vdW-DF-cx predicts that spinel-type C4CdK2N4 has an E_form of -0.06 eV/atom.
r²SCANh predicts that A15 Cr3Ga has a lattice parameter a of 4.938 angstrom. Experiment gives it a = 4.645 Å (Cr3Si type).
r2SCAN gives B2 HoRh a lattice parameter a of 3.380 angstrom. In the lab, it shows a = 3.387 Å (CsCl type).
revPBE+D3 gives Sr3Cr2O8 [R-3m] a volume per atom of 14.0 Å³/atom. In experiments on it, the volume is 13.89 Å³/atom (diffraction).
AM05 gives corundum-type O3V2 a net spin moment of 0.43 μB/atom.
optB86b-vdW predicts that CuCrO2 [R-3m] has a G (polycrystalline average) of 51.0 GPa, an E (polycrystalline average) of 138 GPa, a Poisson's ratio of a randomly oriented polycrystal of 0.352, a stiffness matrix element C11 of 193 GPa, a stiffness matrix element C12 of 74.9 GPa and a stiffness matrix element C13 of 145 GPa. Experiment gives CuCrO2 (R-3m) a C11 of 242 GPa (experimental value quoted from Aktas et al.).
PBE0 gives CaV2O6 [C2/m] (remark: it relaxed far from the starting structure) an ε_inf of 3.26.
optB86b-vdW predicts that monoclinic InNbO4 [P2/c] has a bulk modulus K of 169 GPa. Experiment gives InNbO4 (P2/c) a bulk modulus of 179 GPa (powder, synchrotron X-ray diffraction under pressure).